Calculated properties

When orthorhombic Ir4AlB3 (Pmmm, orthorhombic) is calculated with DFT (r2SCAN), the permittivity at 633 nm (ε1) is 5.9 and the permittivity at 633 nm (ε2) is 14.
When triclinic C5H4O2N4 (P-1, triclinic) is calculated with r²SCAN+rVV10, the volume is 9 Å³/atom. When C5H4O2N4 (P-1) is measured, the volume is 9.55 Å³/atom (100 K, diffraction).
We ran DFT (r2SCAN) on cubic MgHfCoRh (F-43m, cubic) and found that its colour CIELAB (L*) is 77, its colour CIELAB (a*) is 0.00, its colour CIELAB (b*) is 10 and its colour CIELAB (C*) is 10.
When monoclinic Sc6InS3 (P21/m, monoclinic) is calculated with DFT (r2SCAN), the bulk modulus is 76 GPa.
When hexagonal LaCuAl (P-62m, hexagonal) is calculated with DFT (r2SCAN), the colour CIELAB (L*) is 81, the colour CIELAB (a*) is -1, the colour CIELAB (b*) is 2 and the colour CIELAB (C*) is 3.
When rhombohedral Li(O2)4 (R-3m, rhombohedral) is calculated with r²SCAN+rVV10, the energy above hull is 43 meV/atom, the cohesive energy is 3.07 eV/atom and the density is 2.15 g/cm³.
When rhombohedral Sr3Mg2In7 (R-3m, rhombohedral) is calculated with DFT (r2SCAN), the energy of formation is -0.4 eV/atom.
We ran DFT (r2SCAN) on orthorhombic K (Cmcm, orthorhombic) and found that its energy of formation is 0.0 eV/atom.